- MgZnO₂ in R3m, rhombohedral, biaxial ε_∥ = +3%, (0001) plane: WC calculated energy band gap 1.5 eV [expt.: MgZnO2 (alloy, P63mc): band gap 4.5 eV (film)]
- Sn₂GeSi in P3m1, trigonal, biaxial ε_∥ = +1.5%, (0001) plane: LDA calculated energy band gap 0.0 eV
- 2H-WSe₂, [1-100] axis strained uniaxially by -0.8%: GW (G0W0 from PBE) calculated energy band gap 1.2 eV [expt.: WSe2 (P63/mmc): band gap 1.2 eV (n-type)]
- Janus SnSSe in P3m1, trigonal: HSE06 calculated energy band gap 1.4 eV [expt.: SnSSe (alloy, P-3m1): band gap 1.59 eV (nanostructure, diffuse reflectance)]
- Ga₂Al₂SiO₈ in Cm, monoclinic, biaxial ε_∥ = +1.5%, (001) plane: r²SCAN calculated energy band gap 3.9 eV
- InGa2AlO6 in R3, R3 order with 23% unlike pairs: PBEsol calculated energy band gap 2.6 eV
- MnFe₂Ni₃ in P2/m, monoclinic, biaxial ε_∥ = -2.25%, (001) plane: r²SCAN calculated energy band gap 0.0 eV
- K₃W₂OBr₁₀ in I4/mmm, tetragonal: LAK calculated energy band gap 0.0 eV
- CdZnS₂ in P3m1, trigonal, biaxial ε_∥ = -4.5%, (0001) plane: LDA calculated energy band gap 0.9 eV
- AlB2N3 in C2/m, at 1.5 GPa: HSE06@PBE calculated energy band gap 4.3 eV
- Zr₅C₂N₃ in R-3m, rhombohedral, [11-20], [1-100] shear strain component = +1.5%: PBEsol calculated energy band gap 0.0 eV
- PbTiO3 in Amm2: GW (G0W0 from PBE) calculated energy band gap 3.7 eV
- YGe2SbTe5 in P3m1, at 2 GPa: PBE calculated energy band gap 0.4 eV
- Co₃Sn₂S₂ in R-3m, rhombohedral, ferromagnetically ordered: LDA+U calculated energy band gap 0.0 eV [expt.: Co3Sn2S2 (R-3m): band gap 0 eV (a metal, no gap)]
- K2PdF4 in I4/mmm: r²SCAN calculated energy band gap 0.0 eV
- Ru₃Co₃Ni in R3m, rhombohedral, [0001] axis strained uniaxially by +3%: PBEsol calculated energy band gap 0.0 eV